Relaxed structures from a DFT study of Nb on Ge's site in Ge (Fd-3m)

They can include metastable forms and reference structures, such as a clean host or a free molecule. Learned potentials proposed many of the starting structures, and made any amorphous part.

A periodic cell (Ge53Nb, charge -2, atomic moments summing to 1.9 μB), relaxed in r2SCAN with forces of up to 0.11 eV/Å left:
54
Lattice="8.5147 -8.5147 0 8.5147 0 8.5147 0 -8.5147 8.5147" pbc="T T T"
Nb 7.992 -9.04 1.974
Ge 7.914 -6.401 1.989
Ge 4.984 -3.536 2.12
Ge 2.104 -0.667 2.054
Ge 9.372 -10.703 3.612
Ge 6.36 -7.633 3.58
Ge 3.561 -4.962 3.554
Ge 7.847 -9.182 4.945
Ge 10.664 -6.365 4.922
Ge 7.833 -3.51 4.986
Ge 5.005 -0.684 4.987
Ge 4.881 -6.386 5.063
Ge 2.139 -3.651 5.076
Ge 6.405 -10.61 6.335
Ge 12.091 -10.648 6.398
Ge 9.26 -7.772 6.38
Ge 6.384 -4.941 6.393
Ge 9.236 -13.592 6.48
Ge 3.429 -7.773 6.48
Ge 7.812 -12.045 7.753
Ge 4.964 -9.209 7.756
Ge 10.667 -9.209 7.8
Ge 7.82 -6.365 7.797
Ge 13.531 -6.349 7.754
Ge 10.679 -3.502 7.757
Ge 4.901 -3.618 7.852
Ge 1.722 -6.764 8.041
Ge 14.968 -10.572 8.953
Ge 11.903 -13.635 9.119
Ge 6.42 -13.46 9.226
Ge 3.565 -10.617 9.235
Ge 9.234 -10.642 9.216
Ge 6.382 -7.796 9.212
Ge 12.108 -7.759 9.196
Ge 9.266 -4.924 9.198
Ge 10.666 -12.091 10.605
Ge 7.814 -9.211 10.629
Ge 13.555 -9.184 10.564
Ge 4.929 -6.37 10.6
Ge 10.66 -6.368 10.614
Ge 7.836 -3.479 10.566
Ge 12.069 -16.352 12.05
Ge 9.199 -13.472 12.047
Ge 14.915 -13.435 11.967
Ge 12.109 -10.61 11.966
Ge 6.4 -10.631 12.075
Ge 9.239 -7.785 12.055
Ge 13.506 -12.027 13.405
Ge 10.702 -9.221 13.428
Ge 7.797 -6.325 13.424
Ge 14.99 -16.304 14.904
Ge 12.094 -13.449 14.859
Ge 9.243 -10.555 14.906
Ge 8.182 -8.849 16.361

A periodic cell (Ge53Nb, charge -1, atomic moments summing to 1.4 μB), relaxed in r2SCAN with forces of up to 0.15 eV/Å left:
54
Lattice="8.5147 -8.5147 0 8.5147 0 8.5147 0 -8.5147 8.5147" pbc="T T T"
Ge 4.969 -3.548 2.111
Ge 7.744 -6.315 2.197
Ge 2.2 -0.776 2.197
Ge 3.549 -4.964 3.548
Ge 9.231 -10.663 3.568
Ge 6.365 -7.795 3.568
Ge 7.806 -9.222 4.957
Ge 4.951 -6.394 4.97
Ge 10.644 -6.387 4.957
Ge 2.118 -3.564 4.972
Ge 7.817 -3.532 4.969
Ge 4.983 -0.698 4.968
Ge 9.237 -13.479 6.383
Ge 6.386 -10.641 6.381
Ge 12.062 -10.64 6.374
Ge 3.549 -7.788 6.381
Ge 9.225 -7.804 6.388
Ge 6.388 -4.967 6.374
Ge 7.805 -12.065 7.79
Ge 4.962 -9.221 7.789
Ge 10.646 -9.226 7.799
Ge 2.12 -6.392 7.776
Ge 7.804 -6.382 7.798
Ge 13.488 -6.386 7.791
Ge 4.966 -3.548 7.776
Ge 10.644 -3.544 7.79
Ge 7.808 -0.708 7.767
Ge 6.378 -13.472 9.225
Ge 12.065 -13.475 9.172
Ge 3.559 -10.653 9.224
Ge 9.221 -10.647 9.226
Ge 14.896 -10.649 9.173
Ge 6.38 -7.804 9.224
Ge 12.069 -7.801 9.224
Ge 9.228 -4.96 9.225
Nb 9.217 -16.33 9.337
Ge 10.652 -12.072 10.623
Ge 7.806 -9.22 10.637
Ge 13.497 -9.228 10.621
Ge 4.954 -6.375 10.621
Ge 10.642 -6.387 10.638
Ge 7.8 -3.534 10.623
Ge 14.902 -13.479 12.045
Ge 12.066 -10.639 12.045
Ge 12.087 -16.323 12.081
Ge 9.225 -13.459 12.083
Ge 6.386 -10.644 12.062
Ge 9.225 -7.804 12.071
Ge 13.482 -12.061 13.461
Ge 10.653 -9.23 13.475
Ge 7.799 -6.377 13.474
Ge 14.899 -16.331 14.894
Ge 12.065 -13.481 14.895
Ge 9.216 -10.646 14.895

A periodic cell (Ge53Nb, charge -2, atomic moments summing to 1.9 μB), relaxed in r2SCAN:
54
Lattice="8.5147 -8.5147 0 8.5147 0 8.5147 0 -8.5147 8.5147" pbc="T T T"
Ge 7.799 -6.403 2.147
Ge 4.981 -3.57 2.109
Ge 2.15 -0.747 2.156
Ge 9.253 -10.665 3.559
Ge 6.395 -7.809 3.556
Ge 3.565 -4.982 3.563
Ge 7.814 -9.245 4.945
Ge 10.664 -6.407 4.95
Ge 4.973 -6.419 4.96
Ge 2.127 -3.576 4.962
Ge 7.837 -3.568 4.962
Ge 4.992 -0.719 4.968
Ge 9.27 -13.488 6.394
Ge 6.403 -10.657 6.393
Ge 12.077 -10.672 6.382
Ge 3.577 -7.793 6.39
Ge 9.237 -7.828 6.383
Ge 6.392 -4.989 6.381
Ge 7.817 -12.091 7.799
Ge 4.971 -9.244 7.801
Ge 10.658 -9.25 7.801
Ge 2.201 -6.351 7.775
Ge 7.815 -6.407 7.802
Ge 13.503 -6.406 7.797
Ge 4.979 -3.573 7.795
Ge 10.659 -3.563 7.799
Ge 7.784 -0.772 7.801
Nb 9.252 -16.33 9.213
Ge 6.402 -13.509 9.243
Ge 12.096 -13.486 9.199
Ge 3.554 -10.661 9.245
Ge 9.238 -10.674 9.236
Ge 14.896 -10.684 9.195
Ge 6.393 -7.828 9.238
Ge 12.082 -7.826 9.232
Ge 9.237 -4.982 9.234
Ge 10.663 -12.103 10.64
Ge 13.516 -9.249 10.634
Ge 4.964 -6.403 10.641
Ge 7.815 -3.549 10.638
Ge 7.822 -9.245 10.651
Ge 10.656 -6.409 10.651
Ge 12.078 -16.365 12.075
Ge 9.221 -13.515 12.068
Ge 14.919 -13.505 12.065
Ge 6.397 -10.674 12.077
Ge 12.074 -10.659 12.061
Ge 9.239 -7.827 12.092
Ge 13.495 -12.082 13.477
Ge 10.663 -9.251 13.505
Ge 7.815 -6.402 13.506
Ge 14.908 -16.372 14.916
Ge 12.072 -13.508 14.905
Ge 9.21 -10.679 14.912

A periodic cell (Ge53Nb, charge -3), relaxed in r2SCAN with forces of up to 0.16 eV/Å left:
54
Lattice="8.5147 -8.5147 0 8.5147 0 8.5147 0 -8.5147 8.5147" pbc="T T T"
Ge 4.987 -3.553 1.907
Ge 8.009 -6.642 2.105
Ge 2.021 -0.584 2.283
Ge 3.604 -4.91 3.486
Ge 9.202 -10.621 3.615
Ge 6.436 -7.79 3.571
Ge 4.989 -6.367 4.896
Ge 7.815 -3.565 4.889
Ge 2.146 -3.539 4.916
Ge 4.971 -0.728 4.924
Ge 7.759 -9.249 5.048
Ge 10.662 -6.348 5.045
Ge 9.262 -13.441 6.335
Ge 3.578 -7.734 6.324
Ge 12.067 -10.645 6.387
Ge 9.224 -7.81 6.426
Ge 6.388 -4.953 6.359
Ge 6.344 -10.669 6.474
Ge 2.191 -6.291 7.718
Ge 7.739 -0.712 7.75
Ge 7.797 -12.13 7.816
Ge 4.887 -9.204 7.807
Ge 10.648 -9.24 7.833
Ge 7.791 -6.372 7.812
Ge 13.528 -6.385 7.807
Ge 4.989 -3.54 7.803
Ge 10.618 -3.466 7.808
Nb 9.337 -16.389 9.069
Ge 12.075 -13.447 9.197
Ge 9.212 -10.679 9.238
Ge 14.89 -10.626 9.206
Ge 6.353 -7.804 9.225
Ge 12.087 -7.802 9.237
Ge 9.225 -4.937 9.227
Ge 6.527 -13.646 9.32
Ge 3.419 -10.52 9.326
Ge 7.788 -9.23 10.637
Ge 4.934 -6.378 10.642
Ge 10.65 -6.371 10.639
Ge 7.803 -3.51 10.643
Ge 10.628 -12.101 10.663
Ge 13.504 -9.22 10.667
Ge 6.338 -10.699 12.005
Ge 12.06 -16.292 12.142
Ge 9.197 -13.569 12.065
Ge 14.895 -13.469 12.06
Ge 12.047 -10.645 12.068
Ge 9.222 -7.804 12.055
Ge 13.471 -12.059 13.493
Ge 10.64 -9.223 13.485
Ge 7.801 -6.377 13.471
Ge 14.867 -16.345 14.855
Ge 9.143 -10.656 14.857
Ge 12.073 -13.444 14.982

A periodic cell (Ge127Nb, charge -1, atomic moments summing to 1.3 μB), relaxed in r2SCAN:
128
Lattice="11.353 -11.353 0 11.353 0 11.353 0 -11.353 11.353" pbc="T T T"
Ge 7.794 -6.374 2.128
Ge 4.98 -3.559 2.129
Ge 10.601 -9.182 2.17
Ge 2.172 -0.752 2.169
Ge 6.388 -7.805 3.55
Ge 12.08 -13.495 3.562
Ge 9.207 -10.623 3.563
Ge 3.545 -4.963 3.55
Ge 10.643 -12.062 4.956
Ge 7.791 -9.231 4.982
Ge 13.482 -9.224 4.956
Ge 4.963 -6.39 4.965
Ge 10.652 -6.372 4.982
Ge 2.12 -3.561 4.982
Ge 7.809 -3.545 4.965
Ge 4.981 -0.702 4.982
Ge 12.059 -16.323 6.389
Ge 9.227 -13.478 6.378
Ge 14.9 -13.481 6.382
Ge 6.381 -10.645 6.389
Ge 12.062 -10.642 6.376
Ge 3.545 -7.806 6.388
Ge 9.223 -7.803 6.381
Ge 6.385 -4.966 6.38
Ge 10.637 -14.904 7.805
Ge 7.802 -12.069 7.804
Ge 13.48 -12.06 7.801
Ge 4.974 -9.229 7.797
Ge 10.645 -9.223 7.801
Ge 16.325 -9.217 7.805
Ge 2.123 -6.378 7.797
Ge 7.805 -6.387 7.802
Ge 13.489 -6.381 7.804
Ge 10.649 -3.556 7.797
Ge 4.965 -3.547 7.802
Ge 7.798 -0.704 7.796
Ge 12.079 -19.147 9.211
Ge 9.227 -16.328 9.23
Ge 14.902 -16.323 9.221
Ge 6.377 -13.478 9.229
Ge 12.062 -13.483 9.22
Ge 17.742 -13.484 9.22
Ge 3.557 -10.627 9.211
Ge 9.22 -10.641 9.218
Ge 14.905 -10.643 9.219
Ge 6.381 -7.802 9.22
Ge 12.063 -7.8 9.22
Ge 9.22 -4.963 9.219
Ge 10.645 -17.752 10.645
Ge 7.801 -14.905 10.639
Ge 13.479 -14.906 10.642
Ge 4.955 -12.062 10.646
Ge 10.642 -12.062 10.64
Ge 16.328 -12.06 10.641
Ge 2.161 -9.192 10.609
Ge 7.799 -9.226 10.641
Ge 13.486 -9.221 10.64
Ge 19.172 -9.226 10.645
Ge 4.973 -6.38 10.649
Ge 10.646 -6.378 10.641
Ge 16.326 -6.382 10.638
Ge 7.797 -3.556 10.649
Ge 13.481 -3.535 10.644
Ge 10.61 -0.744 10.609
Ge 14.91 -19.148 12.048
Ge 20.565 -13.492 12.046
Nb 12.064 -21.998 12.071
Ge 9.208 -19.142 12.081
Ge 6.386 -16.319 12.066
Ge 12.061 -16.327 12.062
Ge 17.737 -16.32 12.056
Ge 3.564 -13.498 12.081
Ge 9.221 -13.484 12.059
Ge 14.902 -13.482 12.053
Ge 6.378 -10.644 12.062
Ge 12.063 -10.64 12.06
Ge 17.747 -10.641 12.063
Ge 9.223 -7.802 12.053
Ge 14.905 -7.8 12.06
Ge 12.064 -4.957 12.062
Ge 13.48 -17.749 13.482
Ge 10.645 -14.902 13.479
Ge 16.321 -14.902 13.478
Ge 7.804 -12.062 13.479
Ge 13.485 -12.064 13.48
Ge 19.168 -12.061 13.482
Ge 4.957 -9.227 13.482
Ge 10.642 -9.22 13.48
Ge 16.323 -9.224 13.48
Ge 7.805 -6.386 13.478
Ge 13.482 -6.383 13.479
Ge 10.645 -3.537 13.482
Ge 14.915 -22.015 14.916
Ge 17.735 -19.161 14.89
Ge 12.045 -19.143 14.915
Ge 9.227 -16.321 14.902
Ge 14.898 -16.323 14.89
Ge 20.58 -16.316 14.89
Ge 6.386 -13.479 14.903
Ge 12.062 -13.481 14.9
Ge 17.742 -13.478 14.891
Ge 9.223 -10.643 14.899
Ge 14.903 -10.642 14.901
Ge 12.063 -7.802 14.9
Ge 16.319 -17.74 16.314
Ge 13.486 -14.902 16.317
Ge 19.16 -14.9 16.314
Ge 10.646 -12.06 16.321
Ge 16.323 -12.067 16.318
Ge 7.804 -9.22 16.317
Ge 13.48 -9.226 16.321
Ge 10.639 -6.384 16.318
Ge 17.744 -21.994 17.741
Ge 14.897 -19.161 17.732
Ge 20.582 -19.163 17.738
Ge 12.065 -16.314 17.741
Ge 17.739 -16.319 17.733
Ge 9.225 -13.48 17.74
Ge 14.896 -13.476 17.738
Ge 12.062 -10.643 17.744
Ge 19.16 -17.74 19.154
Ge 16.32 -14.899 19.154
Ge 13.483 -12.063 19.165
Ge 10.644 -9.224 19.166
Ge 20.567 -22.013 20.563
Ge 17.749 -19.16 20.582
Ge 14.899 -16.31 20.582
Ge 12.046 -13.491 20.562

A periodic cell (Ge127Nb, atomic moments summing to 0.7 μB), relaxed in r2SCAN:
128
Lattice="11.353 -11.353 0 11.353 0 11.353 0 -11.353 11.353" pbc="T T T"
Ge 7.794 -6.38 2.136
Ge 4.973 -3.559 2.137
Ge 10.599 -9.18 2.182
Ge 2.173 -0.761 2.191
Ge 12.072 -13.509 3.582
Ge 9.205 -10.636 3.576
Ge 6.385 -7.808 3.555
Ge 3.545 -4.969 3.555
Ge 10.644 -12.066 4.975
Ge 7.795 -9.221 4.991
Ge 13.476 -9.221 4.972
Ge 4.966 -6.389 4.975
Ge 10.638 -6.375 4.992
Ge 2.133 -3.564 4.995
Ge 7.799 -3.554 4.97
Ge 4.976 -0.713 4.991
Ge 12.054 -16.324 6.39
Ge 9.223 -13.481 6.391
Ge 14.901 -13.483 6.401
Ge 6.38 -10.649 6.389
Ge 12.062 -10.644 6.39
Ge 3.54 -7.811 6.381
Ge 9.222 -7.804 6.4
Ge 6.382 -4.969 6.393
Ge 10.638 -14.904 7.813
Ge 7.801 -12.065 7.811
Ge 13.48 -12.062 7.816
Ge 4.969 -9.225 7.798
Ge 10.645 -9.228 7.814
Ge 16.32 -9.219 7.809
Ge 2.126 -6.38 7.794
Ge 7.801 -6.388 7.816
Ge 13.486 -6.386 7.808
Ge 4.967 -3.551 7.818
Ge 10.638 -3.559 7.791
Ge 7.797 -0.714 7.791
Ge 12.061 -19.144 9.202
Ge 9.218 -16.324 9.227
Ge 14.896 -16.324 9.228
Ge 6.379 -13.483 9.226
Ge 12.058 -13.483 9.227
Ge 17.743 -13.482 9.226
Ge 3.555 -10.646 9.204
Ge 9.221 -10.646 9.227
Ge 14.902 -10.639 9.227
Ge 6.379 -7.808 9.227
Ge 12.064 -7.802 9.225
Ge 9.222 -4.965 9.225
Ge 10.641 -17.743 10.644
Ge 7.8 -14.903 10.646
Ge 13.479 -14.904 10.648
Ge 4.961 -12.064 10.646
Ge 10.638 -12.067 10.649
Ge 16.322 -12.062 10.645
Ge 2.168 -9.178 10.6
Ge 7.803 -9.225 10.647
Ge 13.483 -9.221 10.648
Ge 19.161 -9.225 10.643
Ge 10.643 -6.385 10.645
Ge 16.32 -6.385 10.641
Ge 13.479 -3.544 10.642
Ge 10.594 -0.757 10.585
Ge 4.971 -6.381 10.65
Ge 7.8 -3.555 10.65
Nb 12.062 -22.009 12.063
Ge 9.207 -19.143 12.069
Ge 14.91 -19.145 12.075
Ge 6.383 -16.323 12.064
Ge 12.057 -16.321 12.062
Ge 17.736 -16.319 12.067
Ge 3.561 -13.5 12.07
Ge 9.218 -13.485 12.064
Ge 14.9 -13.48 12.058
Ge 20.566 -13.494 12.07
Ge 6.382 -10.645 12.061
Ge 12.058 -10.641 12.058
Ge 17.74 -10.641 12.061
Ge 9.222 -7.803 12.06
Ge 14.904 -7.802 12.063
Ge 12.064 -4.966 12.06
Ge 13.471 -17.739 13.49
Ge 10.639 -14.904 13.484
Ge 16.32 -14.897 13.481
Ge 7.8 -12.065 13.484
Ge 13.479 -12.062 13.476
Ge 19.16 -12.055 13.486
Ge 4.964 -9.235 13.489
Ge 10.641 -9.223 13.48
Ge 16.323 -9.223 13.485
Ge 7.804 -6.385 13.482
Ge 13.484 -6.384 13.484
Ge 10.652 -3.548 13.488
Ge 14.916 -22.005 14.931
Ge 17.736 -19.159 14.894
Ge 12.046 -19.135 14.928
Ge 9.223 -16.322 14.905
Ge 14.901 -16.319 14.893
Ge 20.576 -16.316 14.896
Ge 6.382 -13.481 14.906
Ge 12.062 -13.482 14.891
Ge 17.743 -13.48 14.895
Ge 9.22 -10.642 14.894
Ge 14.9 -10.645 14.892
Ge 12.061 -7.804 14.894
Ge 16.32 -17.739 16.315
Ge 13.481 -14.902 16.315
Ge 19.16 -14.899 16.321
Ge 10.642 -12.064 16.31
Ge 16.32 -12.063 16.314
Ge 7.803 -9.224 16.316
Ge 13.478 -9.229 16.313
Ge 10.642 -6.386 16.315
Ge 17.741 -21.989 17.742
Ge 14.901 -19.156 17.735
Ge 20.575 -19.156 17.73
Ge 12.068 -16.316 17.741
Ge 17.739 -16.319 17.732
Ge 9.224 -13.482 17.727
Ge 14.903 -13.484 17.729
Ge 12.059 -10.646 17.728
Ge 13.481 -12.067 19.146
Ge 10.641 -9.224 19.146
Ge 19.158 -17.739 19.153
Ge 16.32 -14.902 19.154
Ge 20.559 -21.997 20.55
Ge 12.057 -13.499 20.547
Ge 17.743 -19.155 20.576
Ge 14.901 -16.314 20.576

A periodic cell (Ge53Nb, charge -1, atomic moments summing to 1.4 μB), relaxed in r2SCAN with forces of up to 0.28 eV/Å left:
54
Lattice="8.5147 -8.5147 0 8.5147 0 8.5147 0 -8.5147 8.5147" pbc="T T T"
Ge 7.563 -6.424 2.114
Ge 2.094 -0.965 2.107
Ge 4.981 -3.548 2.192
Ge 9.2 -10.761 3.598
Ge 6.286 -7.841 3.599
Ge 3.538 -4.991 3.574
Ge 7.768 -9.277 4.94
Ge 10.587 -6.464 4.87
Ge 4.952 -6.388 5.014
Ge 2.143 -3.578 5.015
Ge 7.859 -3.465 5.063
Ge 5.065 -0.669 5.061
Ge 9.195 -13.517 6.336
Ge 3.531 -7.853 6.332
Ge 6.338 -10.709 6.351
Ge 12.098 -10.637 6.396
Ge 9.19 -7.849 6.36
Ge 6.403 -4.945 6.398
Ge 2.041 -6.493 7.676
Ge 7.765 -12.119 7.772
Ge 4.925 -9.286 7.772
Ge 10.63 -9.244 7.789
Ge 7.794 -6.414 7.791
Ge 13.457 -6.412 7.755
Ge 10.639 -3.604 7.75
Ge 5.065 -3.461 7.828
Ge 8.255 -0.288 8.21
Ge 12.048 -13.51 9.045
Ge 6.286 -13.469 9.216
Ge 3.569 -10.763 9.216
Ge 9.189 -10.685 9.189
Ge 15.068 -10.494 9.171
Ge 6.354 -7.857 9.187
Ge 12.06 -7.827 9.222
Ge 9.217 -4.988 9.221
Nb 9.874 -15.683 10.024
Ge 10.607 -12.155 10.557
Ge 13.479 -9.277 10.616
Ge 7.794 -9.249 10.62
Ge 4.886 -6.439 10.554
Ge 10.636 -6.409 10.637
Ge 7.765 -3.572 10.615
Ge 12.06 -16.456 12.028
Ge 9.112 -13.497 12.037
Ge 14.842 -13.545 11.989
Ge 12.017 -10.714 11.989
Ge 6.412 -10.632 12.119
Ge 9.214 -7.834 12.062
Ge 13.437 -12.124 13.411
Ge 10.636 -9.294 13.441
Ge 7.754 -6.411 13.44
Ge 12.015 -13.557 14.823
Ge 15.064 -16.33 15.065
Ge 9.236 -10.506 15.067

A periodic cell (Ge53Nb, atomic moments summing to 0.7 μB), relaxed in r2SCAN:
54
Lattice="8.5147 -8.5147 0 8.5147 0 8.5147 0 -8.5147 8.5147" pbc="T T T"
Nb 7.972 -9.055 2.043
Ge 7.899 -6.431 2.023
Ge 2.086 -0.604 2.008
Ge 5 -3.512 2.123
Ge 3.563 -4.948 3.502
Ge 9.312 -10.735 3.566
Ge 6.292 -7.718 3.581
Ge 10.651 -6.382 4.918
Ge 7.789 -9.239 4.982
Ge 7.838 -3.475 4.991
Ge 5.043 -0.677 4.991
Ge 4.906 -6.3 5.058
Ge 2.211 -3.601 5.055
Ge 9.23 -13.541 6.383
Ge 6.356 -10.676 6.356
Ge 12.125 -10.612 6.4
Ge 3.488 -7.801 6.379
Ge 9.241 -7.789 6.36
Ge 6.416 -4.904 6.401
Ge 7.818 -12.073 7.754
Ge 4.958 -9.214 7.751
Ge 10.653 -9.217 7.787
Ge 7.809 -6.379 7.785
Ge 13.521 -6.364 7.755
Ge 10.666 -3.514 7.753
Ge 1.823 -6.699 7.876
Ge 4.913 -3.598 7.856
Ge 15.026 -10.527 8.961
Ge 11.915 -13.63 9.109
Ge 6.409 -13.48 9.217
Ge 9.227 -10.653 9.193
Ge 3.547 -10.62 9.213
Ge 6.376 -7.805 9.192
Ge 12.094 -7.776 9.183
Ge 9.255 -4.941 9.179
Ge 10.633 -12.118 10.574
Ge 7.819 -9.211 10.596
Ge 13.477 -9.217 10.608
Ge 4.914 -6.397 10.574
Ge 10.653 -6.378 10.607
Ge 7.812 -3.554 10.597
Ge 14.866 -13.482 11.977
Ge 12.062 -10.682 11.979
Ge 9.236 -7.794 12.034
Ge 12.075 -16.349 12.056
Ge 9.197 -13.472 12.058
Ge 6.419 -10.612 12.063
Ge 13.467 -12.08 13.416
Ge 10.685 -9.236 13.398
Ge 7.796 -6.343 13.399
Ge 15.024 -16.288 14.935
Ge 12.063 -13.485 14.873
Ge 9.257 -10.524 14.937
Ge 8.313 -8.722 16.416

A periodic cell (Ge53Nb, atomic moments summing to 0.7 μB), relaxed in r2SCAN with forces of up to 0.26 eV/Å left:
54
Lattice="8.5147 -8.5147 0 8.5147 0 8.5147 0 -8.5147 8.5147" pbc="T T T"
Nb 8.914 -8.109 1.262
Ge 7.809 -6.065 2.188
Ge 4.974 -3.536 2.156
Ge 2.438 -0.709 2.198
Ge 9.261 -10.615 3.484
Ge 6.415 -7.769 3.48
Ge 3.543 -4.97 3.558
Ge 7.848 -9.179 4.903
Ge 4.944 -6.408 4.972
Ge 10.668 -6.363 4.985
Ge 2.109 -3.573 4.98
Ge 7.807 -3.502 5.025
Ge 5.016 -0.699 5.026
Ge 6.424 -10.595 6.333
Ge 12.048 -10.647 6.378
Ge 9.238 -7.79 6.383
Ge 6.374 -4.981 6.379
Ge 9.249 -13.54 6.458
Ge 3.479 -7.776 6.453
Ge 7.824 -12.025 7.757
Ge 4.993 -9.199 7.76
Ge 10.649 -9.216 7.794
Ge 7.81 -6.379 7.792
Ge 13.497 -6.378 7.792
Ge 4.874 -3.635 7.778
Ge 10.652 -3.533 7.793
Ge 7.815 -0.7 7.765
Ge 1.879 -6.62 8.021
Ge 14.86 -10.689 9.095
Ge 11.959 -13.576 9.181
Ge 6.352 -13.391 9.178
Ge 3.631 -10.672 9.183
Ge 9.227 -10.628 9.225
Ge 6.396 -7.798 9.225
Ge 12.07 -7.788 9.212
Ge 9.239 -4.96 9.21
Ge 10.682 -12.038 10.614
Ge 7.816 -9.209 10.643
Ge 13.52 -9.224 10.565
Ge 10.649 -6.379 10.631
Ge 4.984 -6.342 10.611
Ge 7.808 -3.511 10.568
Ge 14.939 -13.443 12.027
Ge 12.102 -10.604 12.028
Ge 6.404 -10.622 12.084
Ge 9.238 -7.792 12.071
Ge 12.189 -16.254 12.152
Ge 9.292 -13.354 12.155
Ge 13.515 -12.03 13.441
Ge 10.675 -9.212 13.468
Ge 7.822 -6.35 13.466
Ge 14.942 -16.293 14.902
Ge 12.103 -13.442 14.894
Ge 9.247 -10.609 14.903

A periodic cell (Ge53Nb, atomic moments summing to 0.7 μB), relaxed in r2SCAN with forces of up to 0.26 eV/Å left:
54
Lattice="8.5147 -8.5147 0 8.5147 0 8.5147 0 -8.5147 8.5147" pbc="T T T"
Ge 7.7 -6.267 2.24
Ge 4.947 -3.569 2.159
Ge 2.202 -0.833 2.26
Ge 6.389 -7.828 3.629
Ge 3.556 -5.007 3.602
Ge 9.248 -10.72 3.656
Ge 7.827 -9.257 5.025
Ge 4.954 -6.428 5.038
Ge 10.64 -6.412 5.004
Ge 7.807 -3.561 5.003
Ge 4.961 -0.738 4.997
Ge 2.128 -3.631 5.051
Ge 9.222 -13.548 6.447
Ge 6.384 -10.668 6.428
Ge 12.066 -10.676 6.429
Ge 3.533 -7.837 6.437
Ge 9.239 -7.829 6.441
Ge 6.401 -4.997 6.428
Ge 7.819 -0.716 7.69
Ge 7.813 -12.088 7.829
Ge 10.657 -9.253 7.844
Ge 4.967 -9.245 7.839
Ge 2.044 -6.515 7.849
Ge 7.816 -6.41 7.846
Ge 13.474 -6.419 7.821
Ge 4.972 -3.584 7.832
Ge 10.64 -3.573 7.824
Ge 6.345 -13.473 9.233
Ge 12.038 -13.54 9.224
Ge 3.548 -10.679 9.247
Ge 14.936 -10.654 9.232
Ge 9.231 -10.672 9.26
Ge 6.389 -7.827 9.265
Ge 12.077 -7.831 9.265
Ge 9.239 -4.988 9.265
Nb 9.11 -16.435 9.456
Ge 10.655 -12.097 10.659
Ge 7.812 -9.25 10.667
Ge 13.519 -9.236 10.664
Ge 4.955 -6.411 10.664
Ge 10.657 -6.411 10.671
Ge 7.828 -3.559 10.672
Ge 12.075 -16.343 12.119
Ge 9.233 -13.476 12.125
Ge 14.902 -13.498 12.076
Ge 6.386 -10.664 12.091
Ge 12.085 -10.667 12.069
Ge 9.234 -7.831 12.091
Ge 13.489 -12.083 13.498
Ge 10.669 -9.252 13.484
Ge 7.804 -6.404 13.487
Ge 14.877 -16.335 14.888
Ge 12.067 -13.499 14.928
Ge 9.245 -10.679 14.893

A periodic cell (Ge53Nb, atomic moments summing to 0.7 μB), relaxed in r2SCAN with forces of up to 0.20 eV/Å left:
54
Lattice="8.5147 -8.5147 0 8.5147 0 8.5147 0 -8.5147 8.5147" pbc="T T T"
Ge 4.964 -3.556 2.123
Ge 7.717 -6.278 2.193
Ge 2.237 -0.854 2.223
Ge 3.555 -4.994 3.544
Ge 9.238 -10.716 3.598
Ge 6.383 -7.821 3.569
Ge 7.825 -9.244 4.966
Ge 4.967 -6.406 4.97
Ge 10.65 -6.408 4.974
Ge 2.138 -3.612 4.996
Ge 7.816 -3.541 4.975
Ge 4.993 -0.731 4.983
Ge 9.224 -13.529 6.378
Ge 6.394 -10.666 6.37
Ge 12.068 -10.666 6.385
Ge 3.564 -7.838 6.352
Ge 9.232 -7.822 6.398
Ge 6.404 -4.988 6.378
Ge 2.06 -6.517 7.746
Ge 7.888 -0.655 7.736
Ge 7.821 -12.082 7.777
Ge 4.983 -9.239 7.779
Ge 10.654 -9.246 7.799
Ge 7.809 -6.404 7.804
Ge 13.482 -6.407 7.789
Ge 4.976 -3.577 7.783
Ge 10.64 -3.571 7.784
Ge 6.36 -13.461 9.189
Ge 12.041 -13.541 9.175
Ge 3.571 -10.678 9.184
Ge 9.232 -10.671 9.218
Ge 14.942 -10.641 9.178
Ge 6.388 -7.828 9.224
Ge 12.074 -7.825 9.223
Ge 9.234 -4.984 9.226
Nb 9.229 -16.36 9.437
Ge 10.655 -12.1 10.614
Ge 7.814 -9.247 10.627
Ge 13.514 -9.24 10.616
Ge 4.954 -6.416 10.626
Ge 10.649 -6.411 10.632
Ge 7.815 -3.559 10.627
Ge 14.9 -13.502 12.035
Ge 12.086 -10.671 12.021
Ge 12.093 -16.345 12.101
Ge 9.242 -13.468 12.097
Ge 6.396 -10.657 12.059
Ge 9.233 -7.833 12.057
Ge 10.669 -9.262 13.44
Ge 7.802 -6.403 13.448
Ge 13.492 -12.081 13.452
Ge 14.907 -16.327 14.887
Ge 12.075 -13.492 14.89
Ge 9.245 -10.658 14.879
